{"formula": "Sr2PtGa4Ge3", "sg": "P-4m2", "xc": "DFT (r2SCAN)", "Sr 4d partial density of states at the Fermi level per eV per Sr atom": 0.24, "Pt 5d partial density of states at the Fermi level per eV per Pt atom": 0.21, "Ga 4s partial density of states at the Fermi level per eV per Ga atom": 0.075, "Ga 4p partial density of states at the Fermi level per eV per Ga atom": 0.21, "Ge 4s partial density of states at the Fermi level per eV per Ge atom": 0.058, "Ge 4p partial density of states at the Fermi level per eV per Ge atom": 0.13}
{"formula": "TlLaGeS4", "sg": "P21/m", "xc": "r²SCAN+rVV10", "average atomic basin volume of thallium from Bader analysis [Å^3]": 30.1, "average atomic basin volume of lanthanum from Bader analysis [Å^3]": 21.0, "average atomic basin volume of germanium from Bader analysis [Å^3]": 12.1, "average atomic basin volume of sulfur from Bader analysis [Å^3]": 29.3}
{"formula": "Tl2GeTe3O12", "sg": "R-3m", "xc": "DFT (r2SCAN)", "electron effective mass mn* (density of states) [m_e]": 0.42, "conduction-band effective DOS at 300 K [per cm³]": 6.8e+18, "energy separation to the next conduction band [eV]": 3.55, "effective mass of a hole (m*h) [m_e]": 3.2, "mh* (DOS) [m_e]": 10, "Nv at 300 K [per cm³]": 8.1e+20}
{"formula": "Y2Ni2Sn", "sg": "P4/mbm", "xc": "DFT (r2SCAN)", "volume [Å³ per atom]": 19.8}
{"formula": "Ti4Nb4Ir", "sg": "I4/mmm", "xc": "DFT (r2SCAN)", "reflectivity (450 nm) [%]": 55, "reflectivity (550 nm) [%]": 59, "reflectivity (633 nm) [%]": 63, "reflectivity (650 nm) [%]": 63}
{"formula": "LuNi2B2C", "sg": "I4/mmm", "experiment": "plasma energy 4 eV (quoted from Bommeli et al. 1997)", "xc": "DFT (r2SCAN)", "ωp [eV]": 4.77, "rms electron group velocity at EF [×10⁵ m/s]": 4.03, "ρ0λ product [×10⁻¹⁶ Ω m²]": 9.82, "minimum plasma frequency [eV]": 4.57, "largest principal plasma frequency [eV]": 4.87, "ρ × λ (best axis) [×10⁻¹⁶ Ω m²]": 9.62}
{"formula": "LaCo3Cu2", "sg": "P6/mmm", "xc": "DFT (r2SCAN)", "L*": 81, "redness (a*)": -2, "b*": 1, "C* (CIELAB color)": 2}
{"formula": "C6H13NO4", "sg": "P2/c", "xc": "hybrid DFT (HSE06)", "calculated smallest direct gap [eV]": 5.49, "calculated SOC-corrected band gap [eV]": 5.46}